Calculated properties

hybrid DFT (HSE06) gives Pd2Tl3 in P-3m1, #164 (-2.4% biaxial strain in the (10-10) plane) an average volume per atom of 21.9 Å³ per atom.
HISS+SOC gives AgZnInS3 in Cm an average volume per atom of 22.7 Å³ per atom.
DFT (r2SCAN) predicts that Al2PN in P4/mmm, #123 has an average volume per atom of 12.4 Å³ per atom.
MS0 predicts that B2NAs in R3m, #160 has an average volume per atom of 9.8 Å³ per atom.
r2SCAN+rVV10 predicts that Zn2TiO4 in P-3m1, #164 has an average volume per atom of 11.3 Å³ per atom. In experiments on Zn2TiO4 (P4322), the volume is 10.81 Å³/atom (diffraction).
hybrid DFT (HSE06) predicts that VTaGe4 in P-1 has an average volume per atom of 15.2 Å³ per atom.
MACE-MPA-0 (machine-learned potential) predicts that CdAg in I41/amd, #141 has an average volume per atom of 19.5 Å³ per atom. Measurements on CdAg (Pm-3m) find a volume of 18.46 Å³/atom (diffraction).
PET-MAD-S 1.6 (machine-learned potential) predicts that MgHg5Se4Te2 in P3m1, #156 (-2% biaxial strain in the (0001) plane) has an average volume per atom of 30.4 Å³ per atom.
GFN1-xTB (tight binding) predicts that ordered AlP0.75As0.25 in R3m, #160 (-1.5% biaxial strain in the (0001) plane) has an average volume per atom of 21.0 Å³ per atom.
DFT (r2SCAN) predicts that SrCaZrPbO6 in R3, #146 (-1.6% uniaxial strain along [1-100]) has an average volume per atom of 14.0 Å³ per atom.
DFT (PBEsol) gives Sr3CaN2Br2 in R-3m, #166 an average volume per atom of 22.7 Å³ per atom.
DFT (PBEsol) gives Ga7PAs4Sb2 in R3m, #160 an average volume per atom of 23.9 Å³ per atom.
PET-OMAD-S (machine-learned potential) gives MgLi2SnTe4 in I-4, #82 (at 3 GPa) an average volume per atom of 29.2 Å³ per atom.
vdW-DF2 gives Nb4Pt in Fmmm, #69 an average volume per atom of 18.8 Å³ per atom.
HISS predicts that IrIn6 in P4/mmm has an average volume per atom of 23.7 Å³ per atom.
PET-OMat-S (machine-learned potential) predicts that Ga3AlP2Sb2 in P3m1, #156 (+2% uniaxial strain along [11-20]) has an average volume per atom of 25.7 Å³ per atom.
TM predicts that AuSnBi in F-43m, #216 has an average volume per atom of 26.4 Å³ per atom.
MS0 predicts that Sc3Se2S in Immm (+1% uniaxial strain along [001]) has an average volume per atom of 19.9 Å³ per atom.
DFT (PBEsol) predicts that In2Al2PAs3 in Fmm2, #42 has an average volume per atom of 24.6 Å³ per atom.
DFT (r2SCAN) predicts that MgCu2Ga in P4/mmm, #123 has an average volume per atom of 14.0 Å³ per atom.
DFT (PBEsol) gives PdCuSbO in P4/nmm, #129 an average volume per atom of 17.9 Å³ per atom.
DFT (r2SCAN) gives Sn3Ge3Si2 in Pmm2 an average volume per atom of 26.5 Å³ per atom.
r2SCAN+D3(BJ) predicts that PbBrI in R-3m, #166 (at 1 GPa) has an average volume per atom of 37.0 Å³ per atom.
hybrid DFT (HSE06) gives ScO2 in C2/m, #12 (+3% uniaxial strain along [100]) an average volume per atom of 10.6 Å³ per atom.
hybrid DFT (HSE06) predicts that Ag2TeI4 in I4/m (+0.8% biaxial strain in the (100) plane) has an average volume per atom of 40.4 Å³ per atom.
PBEsol+D4+SOC predicts that Na2ThSb2 in P-3m1, #164 has an average volume per atom of 30.2 Å³ per atom.
MACE-MPA-0 (machine-learned potential) gives YNiLiSi2 in I-4m2, #119 an average volume per atom of 16.0 Å³ per atom.
vdW-DF-cx gives V5Cu in Cmmm, #65 an average volume per atom of 12.9 Å³ per atom.
HISS gives Ga2AlAsSb2 in Imm2, #44 an average volume per atom of 26.4 Å³ per atom.
DFT (LDA) predicts that Cs2SbOF5 in I4mm, #107 has an average volume per atom of 19.9 Å³ per atom.
r2SCAN+rVV10 gives Ba2Ir2CoRhB4 in C222, #21 an average volume per atom of 16.8 Å³ per atom.
hybrid DFT (HSE06) gives Pd3Al2GaO6 in C2/m, #12 an average volume per atom of 10.6 Å³ per atom.